Simulation summary

1. Ga4AlN5 (space group R3m): r²SCAN theoretical minimum direct band gap 2.505 eV; vs measured: Al0.2Ga0.8N (alloy, wurtzite, P63mc): band gap = 3.88 eV (film, 295 K, optical transmission)
2. Al3Si (space group Pm-3m, No. 221): vdW-DF2 (remark: doubtful) density of states N(E) averaged over approximately E_F ± 0.2 eV 0.453 states/eV per atom, average Fermi velocity 9.797 10⁵ m/s
3. BaScGeF (space group P4/nmm): HSE06 atomic volume 25.4 Å³ per atom
4. 4H-silicon carbide, biaxial ε_∥ = -1.2%, (0001) plane: LDA elastic strain energy 5.799 meV per atom, average in-plane stress (tensile positive) -7.766 GPa
5. RuAu5 (space group Cmmm, No. 65): HSE06 (remark: doubtful: the cell isn't fully relaxed) formation energy from the elements 0.22 eV atom⁻¹
6. Ga5PAs3Sb (space group Imm2): PBEsol wavenumber of the lowest-lying optical phonon at the Brillouin zone centre (negative if imaginary) 49.27 cm^-1
7. CuInAl3GaO8 (space group R3m, No. 160), biaxial ε_∥ = -0.5%, (0001) plane: r²SCAN elastic strain energy 0.540 meV per atom, average in-plane stress (tensile positive) -1.721 GPa
8. CuNiSn4 (space group P4/mmm, No. 123): BEEF-vdW atomic volume 22.4 Å³ per atom
9. tin monoselenide (SnSe) (space group P3m1, No. 156), biaxial ε_∥ = +1.2%, (0001) plane: rMS-RPBEl density of states N(E) averaged over approximately E_F ± 0.2 eV 0.043 states/eV per atom
10. CdInAlSe3Te (space group P1): evGW0@r2SCAN theoretical band gap E_g 2.48 eV
11. Ag4ZnCuAl2 (space group Cmmm, No. 65): r²SCAN (remark: without LO-TO splitting) ω_max(Γ) 251 cm^-1
12. MgLu3O (space group Pm-3m, No. 221): HSE06 ν (Hill average) 0.221, longitudinal wave velocity of the polycrystalline aggregate 4.021 km/s, transverse sound velocity v_t of the polycrystalline aggregate 2.406 km/s, elastic-constant Debye temperature T_D 287.2 K
13. CaSi2O5 (space group C2/c, No. 15), cell parameters taken from CaGe2O5: PBEsol static k value 14.1
14. SrAg2Ga2 (space group I4/mmm): HSE06 density of states N(E) averaged over approximately E_F ± 0.2 eV 0.318 states/eV per atom
15. reidite (ZrSiO4) (space group I41/a), at 10 GPa: r²SCAN (remark: without LO-TO splitting) ω_max(Γ) 932 cm^-1; vs measured: ZrSiO4 (I41/a) at ambient pressure: highest zone-centre phonon = 887 cm⁻¹ (298 K, Raman)
16. KLiO (space group P4/nmm, No. 129): B3PW91 theoretical band gap E_g 5.24 eV
17. ordered Ba0.875Sr0.125Si2 (space group Pm, No. 6): r²SCAN direction-averaged hole mass m_h (harmonic mean) 0.478 m₀, maximum phonon frequency at Γ (simulation cell) 507.7 cm^-1, alloy formation enthalpy from the Pnma parent compounds BaSi2 and SrSi2 -1.293 meV per atom
18. MgTiGa2 (space group P4/mmm, No. 123), +0.8% axial strain in the [001] direction: r²SCAN wavenumber of the lowest-lying optical phonon at the Brillouin zone centre (negative if imaginary) 145.9 cm^-1
19. GeSiCSn (space group R3m, No. 160): HSE06 density of states N(E) averaged over approximately E_F ± 0.2 eV 0.012 states/eV per atom
20. ordered Cd0.75Zn0.25S (space group P-43m, No. 215): PBEsol+D3(BJ) atomic volume 22.5 Å³ per atom
21. MoRhPt (space group I4mm, No. 107): PBEsol formation energy from the elements -0.28 eV atom⁻¹
22. CsNiH (space group Cmcm, No. 63): PET-MAD-S 1.6 (machine-learned potential) wavenumber of the lowest-lying optical phonon at the Brillouin zone centre (negative if imaginary) 36.47 cm^-1
23. CaAg2Se2 (space group P-3m1, No. 164), cell parameters taken from SrAg2Se2: LDA theoretical band gap E_g 0.36 eV
24. Ba2CdWO6 (space group I4/m, No. 87), at a pressure of 6 GPa: N12-SX theoretical band gap E_g 4.78 eV
25. Hf2Se3S (space group P-3m1): r2SCAN+D3(BJ) formation energy from the elements -1.63 eV atom⁻¹
26. AgCuIn2Se4 (space group I-42m, No. 121): r²SCAN (remark: without LO-TO splitting) ω_max(Γ) 210 cm^-1
27. HfS2 (space group R-3m), +1% uniaxial strain along [0001], other dimensions held: GW (G0W0@r2SCAN) (remark: doubtful: the step to a band edge, which was taken from another method's bands, may not hold here) theoretical band gap E_g 2.23 eV; vs measured: unstrained HfS2 (P-3m1): band gap = 2.06 eV (20 K, transmittance and thermoreflectance)
28. LaGaIn2O6 (space group R-3, No. 148): optPBE-vdW elastic tensor component C33 180.6 GPa, elastic tensor component C44 40.81 GPa, ν (Hill average) 0.306, longitudinal wave velocity of the polycrystalline aggregate 5.614 km/s, transverse sound velocity v_t of the polycrystalline aggregate 2.969 km/s, elastic-constant Debye temperature T_D 402.3 K
29. Ba2YZrO6 (space group C2/m, No. 12), biaxial ε_∥ = +1.2%, (001) plane: PBEsol wavenumber of the lowest-lying optical phonon at the Brillouin zone centre (negative if imaginary) 43.28 cm^-1
30. YScGaN3 (space group P3m1): GLLB-SC theoretical band gap E_g 2.30 eV
31. Ti2PdPtZn2In2 (space group P-4m2, No. 115): HISS wavenumber of the lowest-lying optical phonon at the Brillouin zone centre (negative if imaginary) -32.19 cm^-1
32. Ca2CuGa (space group Fm-3m): PET-OMat-S (machine-learned potential) atomic volume 23.6 Å³ per atom